First-principles data

DFT-r2SCAN run on InZn3La (Cmme, orthorhombic) finished: shear elastic modulus = 40.9 GPa, Young's modulus E = 103 GPa, Poisson coefficient = 0.26, D_calc = 7.12 g cm⁻³, B = 72.6 GPa, universal anisotropy factor AU = 0.50
DFT-r2SCAN run on GaRhLa2 (P21/m, monoclinic) finished: shear elastic modulus = 13.7 GPa, Young's modulus E = 38.0 GPa, Poisson coefficient = 0.38, D_calc = 7.13 g cm⁻³, B = 51.9 GPa, universal anisotropy factor AU = 1.4
DFT-r2SCAN run on AgCrHfS4 (Imma) finished: shear elastic modulus = 27.9 GPa, Young's modulus E = 75.2 GPa, Poisson coefficient = 0.35, D_calc = 5.43 g cm⁻³, B = 81.2 GPa, universal anisotropy factor AU = 0.59
DFT-r2SCAN run on Zn3La2Ge6 (Cmcm, orthorhombic) finished: shear elastic modulus = 51.2 GPa, Young's modulus E = 126 GPa, Poisson coefficient = 0.23, D_calc = 6.73 g cm⁻³, B = 78.0 GPa, universal anisotropy factor AU = 0.08
DFT-r2SCAN run on Ti2ZrScP2 (I4mm, tetragonal) finished: shear elastic modulus = 89.6 GPa, Young's modulus E = 221 GPa, Poisson coefficient = 0.24, D_calc = 4.91 g cm⁻³, B = 140 GPa, universal anisotropy factor AU = 0.52
r2SCAN+rVV10 run on BiSn2Y6Te3 (C2/m, monoclinic) finished: shear elastic modulus = 37.5 GPa, Young's modulus E = 93.1 GPa, Poisson coefficient = 0.24, D_calc = 6.30 g cm⁻³, B = 60.4 GPa, universal anisotropy factor AU = 1.0
DFT-r2SCAN run on KNd(SO4)2 (P-1) finished: shear elastic modulus = 24.6 GPa, Young's modulus E = 61.2 GPa, Poisson coefficient = 0.24, D_calc = 3.92 g cm⁻³, B = 34.4 GPa, universal anisotropy factor AU = 2.0 [observed: density 3.7 g/cm³ (triclinic, pycnometry)]
DFT-r2SCAN run on Ni2TiMg3 (Fd-3m, cubic) finished: shear elastic modulus = 53.3 GPa, Young's modulus E = 133 GPa, Poisson coefficient = 0.24, D_calc = 4.09 g cm⁻³, B = 86.4 GPa, universal anisotropy factor AU = 0.06
DFT-r2SCAN run on Ca5Ni3 (I4/mcm) finished: shear elastic modulus = 16.9 GPa, Young's modulus E = 44.2 GPa, Poisson coefficient = 0.31, D_calc = 3.17 g cm⁻³, B = 38.0 GPa, universal anisotropy factor AU = 0.12
DFT-r2SCAN run on Ga5Co2Sr (Immm, orthorhombic) finished: shear elastic modulus = 42.9 GPa, Young's modulus E = 105 GPa, Poisson coefficient = 0.23, D_calc = 6.63 g cm⁻³, B = 62.2 GPa, universal anisotropy factor AU = 0.44
DFT-r2SCAN run on FePtAl2 (P4/mmm) finished: shear elastic modulus = 79.8 GPa, Young's modulus E = 208 GPa, Poisson coefficient = 0.30, D_calc = 9.35 g cm⁻³, B = 173 GPa, universal anisotropy factor AU = 0.44
DFT-r2SCAN run on Zn5Zr (Cmmm, orthorhombic) finished: shear elastic modulus = 53.4 GPa, Young's modulus E = 136 GPa, Poisson coefficient = 0.28, D_calc = 7.40 g cm⁻³, B = 101 GPa, universal anisotropy factor AU = 0.47
DFT-r2SCAN run on TlFeC3O4N (P213) finished: shear elastic modulus = 4.4 GPa, Young's modulus E = 11.9 GPa, Poisson coefficient = 0.33, D_calc = 3.58 g cm⁻³, B = 11.9 GPa, universal anisotropy factor AU = 0.27
r2SCAN+rVV10 run on ZnAuBa2 (R3m, rhombohedral) finished: shear elastic modulus = 5.4 GPa, Young's modulus E = 14.8 GPa, Poisson coefficient = 0.36, D_calc = 5.74 g cm⁻³, B = 15.6 GPa, universal anisotropy factor AU = 2.0
DFT-r2SCAN run on La3MnIn3Ge2 (P-62m) finished: shear elastic modulus = 40.5 GPa, Young's modulus E = 101 GPa, Poisson coefficient = 0.24, D_calc = 7.04 g cm⁻³, B = 65.2 GPa, universal anisotropy factor AU = 0.46
DFT-r2SCAN run on Pt2NaSe3 (P63mc, hexagonal) finished: shear elastic modulus = 16.7 GPa, Young's modulus E = 43.6 GPa, Poisson coefficient = 0.30, D_calc = 7.84 g cm⁻³, B = 31.1 GPa, universal anisotropy factor AU = 2.4
DFT-r2SCAN run on MnTa6C3S6 (C2/m) finished: shear elastic modulus = 68.5 GPa, Young's modulus E = 169 GPa, Poisson coefficient = 0.23, D_calc = 9.03 g cm⁻³, B = 98.2 GPa, universal anisotropy factor AU = 1.1
DFT-r2SCAN run on La4CuO7 (C2/m) finished: shear elastic modulus = 55.1 GPa, Young's modulus E = 145 GPa, Poisson coefficient = 0.31, D_calc = 6.67 g cm⁻³, B = 123 GPa, universal anisotropy factor AU = 1.0
DFT-r2SCAN run on Zr2N (P42/mnm, tetragonal) finished: shear elastic modulus = 71.4 GPa, Young's modulus E = 190 GPa, Poisson coefficient = 0.33, D_calc = 6.74 g cm⁻³, B = 184 GPa, universal anisotropy factor AU = 8.2
r2SCAN+rVV10 run on boron monosulfide (R3m, rhombohedral) finished: shear elastic modulus = 47.8 GPa, Young's modulus E = 114 GPa, Poisson coefficient = 0.19, D_calc = 2.59 g cm⁻³, B = 32.1 GPa, universal anisotropy factor AU = 16 [observed: BS (rhombohedral r-BS, R-3m): bulk modulus 42.2 GPa (powder, 300 K, synchrotron X-ray diffraction in diamond anvil cell)]
DFT-r2SCAN run on Cr5AlS8 (F-43m, cubic) finished: shear elastic modulus = 42.1 GPa, Young's modulus E = 110 GPa, Poisson coefficient = 0.31, D_calc = 3.55 g cm⁻³, B = 95.3 GPa, universal anisotropy factor AU = 0.12
DFT-r2SCAN run on Al4GeS7 (Pmn21, orthorhombic) finished: shear elastic modulus = 14.1 GPa, Young's modulus E = 35.8 GPa, Poisson coefficient = 0.27, D_calc = 2.34 g cm⁻³, B = 25.8 GPa, universal anisotropy factor AU = 1.1
DFT-r2SCAN run on Rh2PrB2C (I4/mmm, tetragonal) finished: shear elastic modulus = 67.0 GPa, Young's modulus E = 181 GPa, Poisson coefficient = 0.35, D_calc = 8.24 g cm⁻³, B = 204 GPa, universal anisotropy factor AU = 1.2
DFT-r2SCAN run on AlZnAg4 (Cmmm, orthorhombic) finished: shear elastic modulus = 23.8 GPa, Young's modulus E = 66.4 GPa, Poisson coefficient = 0.40, D_calc = 8.94 g cm⁻³, B = 107 GPa, universal anisotropy factor AU = 23